DFT results

PtSe$_{2}$ (platinum selenide), sheet, +2% in-plane uniaxial strain perpendicular to the shortest lattice vector / GFN1-xTB (tight binding) / strain energy E$_{s}$: 2.304 meV/atom / in-plane uniaxial stress (+ tensile, − compressive): 0.929 N/m
wolframite-type ScTaO4 (P2/c), +3% uniaxial strain along [001] / DFT-r2SCAN / strain energy E$_{s}$: 7.342 meV/atom / tension-positive uniaxial stress: 6.986 GPa
4H-Si / DFT (LDA) / Debye temperature from elastic constants: 636.4 K [observed: Si (Fd-3m): Debye temperature = 645 K (compiled low-temperature limit)]
γ-Si$_{3}$N$_{4}$ / PBE+D3 (remark: doubtful: it includes the strain energy of another functional's geometry) / E$_{f}$: -1.20 eV/atom [observed: formation enthalpy = -776 kJ/mol, or -1.149 eV/atom (powder, oxide melt drop solution calorimetry)]